* Ca2Mn3O8 (C2/m, No. 12): DFT (r2SCAN) (remark: not the ground state) volume per atom 11.5 Å³/atom [lab value: volume 11.53 Å³/atom (diffraction)]
* In2BiSbO4 (P2/m, No. 10): DFT (r2SCAN) volume per atom 16.3 Å³/atom